DFT results

Calculations on Ni₃PtGe₄ in Pm ((001) biaxial strain, ε = +1.5%) with GGA-PBE yield a density of states at the Fermi level of 0.325 states/eV per atom, an energy relative to the unstrained cell of 3.911 meV/atom and a mean in-plane stress, positive in tension of 2.921 GPa.

Calculations on Sr2TiNbSe6 in P-3m1 (on the lattice of Ba2TiNbSe6) with GGA-PBE yield a theoretical band gap of 0.0 eV.

With GGA-PBE, we obtain for Hf₅SiN₈ in I-4 an electron effective mass of 1.48 m_e.

Calculations on MoSSe in P3m1 ((0001) biaxial strain, ε = -0.5%) with PBE+D3(BJ) yield a volume of 18 Å³/atom.

Calculations on Pb₅C₄Ge in P3m1 with PET-OMAD-S (machine-learned potential) yield a lowest optical phonon at the zone centre (negative if imaginary) of 21.89 cm⁻¹.

With LAK, we obtain for ScAlO3 in Imma a theoretical smallest direct gap of 4.135 eV.

With DFT-LDA, we obtain for TiCuLi₂NaSe₄ in P-42m ((001) biaxial strain, ε = -3%) (remark: doubtful) a hole mass (harmonic mean over directions) of 1.438 m_e.

Calculations on TaNb3C2N2 in Cm with DFT-LDA yield a shortest distance from C to its first shell of neighbours of 2.098 Å and a longest distance from C to its first shell of neighbours of 2.158 Å.

With PET-MAD-S 1.6 (machine-learned potential), we obtain for RuSi₂ in Fm-3m (remark: doubtful: the cell is unstable against strain in DFT) an elastic constant C11 of 137.1 GPa, an elastic constant C12 of 142.1 GPa and an elastic constant C44 of -32.79 GPa.

Calculations on TaNb₄N₅ in I4/mmm with GGA-PBE yield a density of 9.543 g/cm³, a mean distance to the nearest neighbour of 2.186 Å, a lattice constant a of 3.116 Å, a lattice constant c of 22.32 Å and a mean distance from the Ta site to its 6 nearest neighbours of 2.179 Å.

Calculations on HfAl₂CaO₆ in Imm2 with GLLB-SC yield a hole mass (harmonic mean over directions) of 1.401 m_e.

Calculations on ZnScInO₄ in R3m with GGA-PBEsol yield a hole mass (harmonic mean over directions) of 1.922 m_e, a shear modulus (Hill average) of 53.22 GPa, a Young's modulus (Hill average) of 143.4 GPa, an elastic constant C11 of 248.6 GPa and an elastic constant C12 of 155.6 GPa.

With GGA-PBE, we obtain for BiPb2TaO6 in Fm-3m a theoretical smallest direct gap of 1.051 eV.

With DFT-LDA, we obtain for a freestanding sheet of MnSe (in the unit cell of FeSe) a largest spin moment on one atom of 1.389 μB.

With MACE-MPA-0+D3(BJ) (machine-learned potential), we obtain for BaSc2SnO6 in R32 a lowest optical phonon at the zone centre (negative if imaginary) of -172.8 cm⁻¹.

Calculations on YScN₂ in P4/mmm with GGA-PBEsol yield a volume of 13 Å³/atom.

With MACE-MPA-0+D3(BJ) (machine-learned potential), we obtain for Zn₃CdMg₂O₆ in Cm a lowest optical phonon at the zone centre (negative if imaginary) of 62.12 cm⁻¹.

Calculations on rock salt TaC in Fm-3m with PET-OMAD-S (machine-learned potential) yield a volume of 11 Å³/atom. As measured, TaC (Fm-3m) has a volume of 11.04 Å³/atom (diffraction).

With rSCAN, we obtain for W₃NbS₈ in P-6m2 a theoretical band gap of 0.0 eV.

Calculations on rock salt AgCl ((111) biaxial strain, ε = +2.4%) with GFN1-xTB (tight binding) yield an electron effective mass of 0.74 m_e. Experiment gives unstrained AgCl (Fm-3m) an electron mass of 0.43 m_e (polaron mass, cyclotron resonance).

Calculations on a freestanding sheet of ReVS₄ (+2% in-plane biaxial strain) with r²SCAN yield an ionization potential of 5.7 eV.

With DFT-LDA, we obtain for rhombohedral GeSe an elastic constant C33 of 67.14 GPa, an elastic constant C44 of 50.11 GPa, a Poisson's ratio (Hill average) of 0.216, a longitudinal speed of sound in a polycrystal of 4.252 km/s, a transverse speed of sound in a polycrystal of 2.558 km/s and an elastic Debye temperature of 304.5 K.

Calculations on SnSi₃ in P3m1 ((0001) biaxial strain, ε = +0.8%) with PET-OMAD-S (machine-learned potential) yield a volume of 24 Å³/atom.

With DFT-LDA, we obtain for CoPt in P63/mmc (spins ferromagnetic) a density of states within about 0.4 eV of the Fermi level of 1.168 states/eV per atom, a spin polarisation near the Fermi level of -58.50 % and a largest spin moment on one atom of 1.846 μB. Experiment gives CoPt (CuAuI type, P4/mmm) an ordered moment of 1.6 μB (for Co, atomically ordered).